First-principles data

formula & space group & functional & remark & theoretical band-gap energy [eV] & observed \\
\hline
AgCuHgSnTe4 & I-4 & HSE & - & 0.26 & - \\
Hf2ZrN4 & C2/m & DD-r2SCANH with spin-orbit coupling & - & 1.92 & - \\
Sc2NbC2 & C2/c & r²SCAN & - & 0.00 & - \\
InGaN2 & Pmc2_1 & DD-RSH-CAM with spin-orbit coupling & - & 1.72 & In0.5Ga0.5N (alloy, wurtzite, P63mc): band gap = 1.75 eV (film, 295 K, optical absorption) \\
Sc6ReO12 & R-3 & HSE & - & 1.75 & - \\
alpha-GaAsO4 & - & DD-r2SCANH with spin-orbit coupling & - & 7.41 & - \\
SrBi2O6 & P-31m & DD-RSH-CAM with spin-orbit coupling & - & 4.07 & optical gap = 2.0 eV (diffuse reflectance) \\
perovskite LaWN3 & - & HSE & - & 2.03 & band gap = 1.2 eV (powder) \\
Ca3CrZr4(AsO4)8 & I-42m & B3LYP & - & 3.04 & - \\
Zr4TiN5 & I4/m & r²SCAN & - & 0.00 & - \\
SnGeO4 & P2_1/c & HSE & - & 3.05 & - \\
In4Sb2Se9 & P2_1/m & HSE06+D3 & - & 1.61 & - \\
Tl3AsSe3 & R3m & DD-r2SCANH with spin-orbit coupling & - & 1.07 & band gap = 1.3 eV \\
Be2TeSe & I-42d & HSE & - & 2.95 & - \\
FeGeAsO6 & P-31c & HSE & - & 3.50 & - \\
Sc4O4Se3 & Amm2 & HSE & - & 1.37 & - \\
HgGaSbTe & Pmn2_1 & HSE & - & 0.28 & - \\
SrCa2WN4 & Pbca & HSE & - & 3.71 & - \\
InTe2Se & P2_1/m & HSE & - & 0.00 & - \\
MnBe15Sn16P32 & P-4 & HSE & - & 1.44 & - \\
SrZn2O3 & Immm & DD-r2SCANH with spin-orbit coupling & - & 4.00 & - \\
reidite (ZrSiO4) & I41/a & PBE0 & - & 6.81 & ZrSiO4 (body-centred tetragonal, I41/amd): band gap = 6.5 eV (approximate) \\
ZrNiIr & Imma & r²SCAN & - & 0.00 & - \\
orthorhombic perovskite LaInO3 & - & r²SCAN & - & 3.50 & - \\
TaWN & P4/nmm & HSE & - & 0.00 & - \\
HfGe & Pnma & GGA-PBEsol & - & 0.00 & band gap = 0 eV (metallic, no gap) \\
Ca13Nb3Si8O36 & P1 & HSE & - & 2.05 & - \\
Cd2ZnSe2S & Cmc21 & DD-RSH-CAM with spin-orbit coupling & - & 2.50 & - \\
RbFe2P2 & I4/mmm & HSE & - & 1.18 & - \\
CsTmSiS4 & P2_12_12_1 & HSE & 4f levels left out & 4.03 & - \\
CuGeAsSe & R3m & HSE & - & 0.00 & - \\
normal spinel Li2ZnCl4 & - & DD-r2SCANH with spin-orbit coupling & - & 7.61 & - \\